First-principles data

When PbWS2Te2 [P3m1] is calculated with DFT (LDA), the density of states N(E) averaged over approximately EF ± 0.2 eV is 0.580 states/eV per atom.
We ran DFT (LDA) on orthorhombic Ta2NbVSi4 [Pmmm, #47] and found that its density of states N(E) averaged over approximately EF ± 0.2 eV is 0.526 states/eV per atom.
When monoclinic Ti2GeSi3 [C2, #5] (-4.5% equibiaxial strain in (001), other strain components zero) is calculated with DFT-PBEsol, the density of states N(E) averaged over approximately EF ± 0.2 eV is 0.362 states/eV per atom and the mean biaxial stress (tension positive) is -20.48 GPa.
We ran PW91 on hcp Co [P63/mmc] (-0.8% biaxial strain in the (0001) plane) and found that its density of states N(E) averaged over approximately EF ± 0.2 eV is 0.909 states/eV per atom, its spin polarization near EF is -64.92 %, its highest spin magnetic moment among all atomic sites is 1.560 μ_B, its strain energy Es is 2.147 meV per atom and its mean biaxial stress (tension positive) is -4.018 GPa. As measured, unstrained Co (P63/mmc) has an ordered moment of 1.71 μB (powder, for Co).
We ran RPBE on WC-type VN (remark: doubtful) and found that its density of states N(E) averaged over approximately EF ± 0.2 eV is 0.155 states/eV per atom.
When tetragonal HfZrN2 [P4/mmm, #123] is calculated with LAK, the density of states N(E) averaged over approximately EF ± 0.2 eV is 0.310 states/eV per atom and the Fermi velocity averaged over the Fermi surface is 10.11 10⁵ m/s.
When hcp Mg [P6_3/mmc, #194] is calculated with DFT-r2SCAN, the density of states N(E) averaged over approximately EF ± 0.2 eV is 0.362 states/eV per atom and the Fermi velocity averaged over the Fermi surface is 9.767 10⁵ m/s.
We ran DFT-PBEsol on ZrSiGe [F222] and found that its density of states N(E) averaged over approximately EF ± 0.2 eV is 0.335 states/eV per atom.
When hexagonal TaWP2Cl2 [P-6m2, #187] is calculated with DFT-PBEsol (remark: doubtful: the k-mesh, or the interpolation on it, may be too coarse), the density of states N(E) averaged over approximately EF ± 0.2 eV is 0.531 states/eV per atom.
We ran DFT-PBE on tetragonal MnPdCo2 [P4mm, #99] (uniaxial strain ∥ [001]: +1.5%, transverse dimensions constant) and found that its density of states N(E) averaged over approximately EF ± 0.2 eV is 1.206 states/eV per atom, its spin polarization near EF is -27.76 %, its highest spin magnetic moment among all atomic sites is 3.440 μ_B, its strain energy Es is 1.730 meV per atom and its σ_uniaxial (tensile > 0) is 3.046 GPa.
We ran DFT-PBEsol on TiTa [R-3m] and found that its density of states N(E) averaged over approximately EF ± 0.2 eV is 1.497 states/eV per atom, its Fermi velocity averaged over the Fermi surface is 4.180 10⁵ m/s and its relative energy E_rel (reference: P-3m1 structure) is -9.20 meV per atom.
When NbTiSiGe [Pmmm] (at 2.5 GPa) is calculated with DFT-PBEsol, the density of states N(E) averaged over approximately EF ± 0.2 eV is 0.588 states/eV per atom and the Fermi velocity averaged over the Fermi surface is 4.670 10⁵ m/s.
When hexagonal HfN [P6_3/mmc, #194] is calculated with MS2, the density of states N(E) averaged over approximately EF ± 0.2 eV is 0.355 states/eV per atom, the Fermi velocity averaged over the Fermi surface is 5.105 10⁵ m/s and the total energy with respect to the NaCl-type structure is 367.3 meV per atom.
When TaReMo2P4 [Pmm2] (-2% biaxial strain in the (001) plane) is calculated with DFT-PBE, the density of states N(E) averaged over approximately EF ± 0.2 eV is 0.346 states/eV per atom, the strain energy Es is 16.21 meV per atom and the mean biaxial stress (tension positive) is -9.056 GPa.
We ran r²SCAN+rVV10 on rhombohedral HfVCN [R3m, #160] and found that its density of states N(E) averaged over approximately EF ± 0.2 eV is 0.440 states/eV per atom and its Fermi velocity averaged over the Fermi surface is 4.074 10⁵ m/s.
We ran DFT (LDA) on cubic Na2TlIn [F-43m, #216] and found that its density of states N(E) averaged over approximately EF ± 0.2 eV is 0.334 states/eV per atom and its Fermi velocity averaged over the Fermi surface is 6.921 10⁵ m/s.
We ran DFT (LDA) on orthorhombic VWCN [Pmm2, #25] (lattice fixed to that of TaWCN) and found that its density of states N(E) averaged over approximately EF ± 0.2 eV is 0.168 states/eV per atom and its Fermi velocity averaged over the Fermi surface is 2.843 10⁵ m/s.
We ran DFT-PBE on Fe2AlB2 [Cmmm] (+1.6% biaxial strain in the (001) plane, other dimensions held) and found that its density of states N(E) averaged over approximately EF ± 0.2 eV is 0.392 states/eV per atom, its spin polarization near EF is -8.43 %, its highest spin magnetic moment among all atomic sites is 1.374 μ_B and its mean biaxial stress (tension positive) is 7.979 GPa. As measured, unstrained Fe2AlB2 (orthorhombic Fe2AlB2 type, Cmmm) has an ordered moment of 1 μB (powder, for Fe, magnetometry).
When L12 TaCo3 (-0.75% biaxial strain parallel to (110)) is calculated with optB88-vdW, the density of states N(E) averaged over approximately EF ± 0.2 eV is 1.006 states/eV per atom, the Fermi velocity averaged over the Fermi surface is 2.542 10⁵ m/s, the strain energy Es is 1.878 meV per atom and the mean biaxial stress (tension positive) is -3.639 GPa.
We ran DFT-PBEsol on tetragonal TaNbS8 [P422, #89] (+2.4% [100]/[001] shear strain) and found that its density of states N(E) averaged over approximately EF ± 0.2 eV is 0.246 states/eV per atom, its strain energy Es is 1.377 meV per atom and its shear stress τ is 1.014 GPa.
We ran DFT-PBEsol on cubic NbTaMo2 [Fm-3m, #225] (lattice fixed to that of NbWMo2) and found that its density of states N(E) averaged over approximately EF ± 0.2 eV is 0.564 states/eV per atom and its Fermi velocity averaged over the Fermi surface is 8.321 10⁵ m/s.
When AuPb4 [Ccce] (on the lattice of AuSn4) is calculated with PBEsol+D3(BJ), the density of states N(E) averaged over approximately EF ± 0.2 eV is 0.463 states/eV per atom.
When a 2D form of FeBi2Se4 (isotropic in-plane strain of +3%) is calculated with DFT (LDA) (remark: doubtful), the density of states N(E) averaged over approximately EF ± 0.2 eV is 0.868 states/eV per atom.
When Ag2Hg2Cl3Br [Pmm2] is calculated with LDA+U, the density of states N(E) averaged over approximately EF ± 0.2 eV is 0.132 states/eV per atom.
When a 2D form of VZrS4 is calculated with DFT-PBEsol, the density of states N(E) averaged over approximately EF ± 0.2 eV is 0.533 states/eV per atom, the spin polarization near EF is 69.55 % and the highest spin magnetic moment among all atomic sites is 0.890 μ_B.
We ran DFT-PBE on monoclinic Ta2WCN2 [Pm, #6] (-2.4% biaxial strain parallel to (010)) and found that its density of states N(E) averaged over approximately EF ± 0.2 eV is 0.132 states/eV per atom, its strain energy Es is 30.21 meV per atom and its mean biaxial stress (tension positive) is -17.42 GPa.
When tetragonal LaPdAl3 [I4mm, #107] is calculated with DFT-r2SCAN, the density of states N(E) averaged over approximately EF ± 0.2 eV is 0.458 states/eV per atom.
We ran DFT-PBEsol on trigonal HgMn3S2Te2 [P3m1, #156] (remark: doubtful) and found that its density of states N(E) averaged over approximately EF ± 0.2 eV is 0.378 states/eV per atom and its spin polarization near EF is -49.26 %.
When tetragonal Pb2ZrNbO6 [P4mm, #99] (+1.2% biaxial strain parallel to (001)) is calculated with DFT-r2SCAN, the density of states N(E) averaged over approximately EF ± 0.2 eV is 0.260 states/eV per atom, the strain energy Es is 2.703 meV per atom and the mean biaxial stress (tension positive) is 2.676 GPa.
When fcc Pt is calculated with DFT-PBE, the density of states N(E) averaged over approximately EF ± 0.2 eV is 1.893 states/eV per atom, the Fermi velocity averaged over the Fermi surface is 4.004 10⁵ m/s, the arithmetic mean of the Voigt and Reuss shear moduli is 54.63 GPa, the isotropic Young's modulus in the Voigt–Reuss–Hill (VRH) scheme is 152.6 GPa, the C11 is 302.5 GPa and the C12 is 218.0 GPa. When it is measured, the shear modulus is 59.7 GPa, the Young's modulus is 172 GPa (in tension), the C11 is 346.7 GPa (fcc, 298 K) and the C12 is 245.8 GPa (single crystal, 300 K, inelastic X-ray scattering).
We ran DFT-r2SCAN on omega-phase Ti (+1% [11-20] uniaxial strain) and found that its density of states N(E) averaged over approximately EF ± 0.2 eV is 0.799 states/eV per atom, its Fermi velocity averaged over the Fermi surface is 2.194 10⁵ m/s, its strain energy Es is 0.923 meV per atom and its σ_uniaxial (tensile > 0) is 1.764 GPa.
When Ti2CSe2 [I4/mmm] (at 6 GPa) is calculated with PBE+D3(BJ) (remark: doubtful), the density of states N(E) averaged over approximately EF ± 0.2 eV is 0.377 states/eV per atom.